According to DFT-LDA, a sheet of CuSnO2 has a density of states within about 0.2 eV of the Fermi level of 0.236 states/eV per atom and a mean in-plane Young's modulus of the sheet of 63.97 N/m. At the PET-OMat-S (machine-learned potential) level, WO3 (space group P-421m) shows a volume of 14.3 Å³/atom. In experiments on WO3 (P21/c), the volume is 13.24 Å³/atom (diffraction). According to DFT (PBE), Sc2In2AlN5 (space group I4mm) (ε_[001] = +0.8%, uniaxial) has an energy relative to the unstrained cell of 0.400 meV/atom and a uniaxial stress, positive in tension of 1.519 GPa. At the PBE+rVV10L level, VSnSe4 (space group P2/m) (uniaxial [010] strain of -4.5%, laterally clamped) shows a net moment of 0.00 μB/atom. At the PBE+D3(BJ) level, WMoS2Se2 (space group P-6m2) (biaxial ε_∥ = +1%, (0001) plane) (remark: doubtful) shows a static permittivity of 13.6. At the DFT-LDA level, alpha-Sn (space group Fd-3m) shows a density of states at the Fermi level of 0.078 states/eV per atom. According to PET-OMat-S (machine-learned potential), PbGeC2 (space group P-4m2) has a volume of 15.3 Å³/atom. At the DFT (PBE) level, AlTaO4 (space group Cmc21) (ε_[001] = +1.5%, uniaxial) shows a longest distance from O to its first shell of neighbours of 2.010 Å and a mean transverse strain of -0.326 %. According to PET-OMAD-S (machine-learned potential), NbWMo2 (space group Pm) (biaxial ε_∥ = +1%, (001) plane) has a volume of 16.1 Å³/atom. According to PET-OMat-S+D3(BJ) (machine-learned potential), BaZrO3 (space group I4/mcm) has a volume of 14.9 Å³/atom. As measured, BaZrO3 (Pm-3m) has a volume of 14.73 Å³/atom (diffraction). According to r2SCAN meta-GGA, InBPAs (space group Pmm2) (remark: without LO-TO splitting) has a top optical phonon of 613 cm-1. At the PBE+D3(BJ) level, B1 NaCl shows a Poisson's ratio (Hill average) of 0.253, a longitudinal speed of sound in a polycrystal of 4.736 km/s, a transverse speed of sound in a polycrystal of 2.723 km/s and an elastic Debye temperature of 323.3 K. Measurements on it find a Poisson's ratio of 0.25 (rock salt), a longitudinal speed of sound of 4.6 km/s (halite), a transverse speed of sound of 2.607 km/s (295 K, Voigt-Reuss-Hill average of measured elastic constants) and a Debye temperature of 308 K (mostly from low-temperature calorimetry). At the DFT-LDA level, FeSi (space group P63/mmc) (remark: doubtful: it includes the strain energy of another functional's geometry) shows an energy of formation of 0.32 eV/atom. In experiments on FeSi (P213), the formation enthalpy is -19 kcal/mol (298 K). According to GW (G0W0@PBEsol), Zn2SSe (space group P-4m2) (+2.4% (110) biaxial strain, out-of-plane dimension fixed) has a calculated smallest direct gap of 2.098 eV. According to WC, Co3CuIn2 (space group P-6m2) (at 12 GPa) has a density of states within about 0.2 eV of the Fermi level of 1.442 states/eV per atom, a spin polarisation near the Fermi level of -70.59 % and a largest spin moment on one atom of 1.218 μB. According to DFT (PBEsol), AlZr2NbO8 (space group I-4) (remark: doubtful) has a hole mass (harmonic mean over directions) of 1.955 m_e.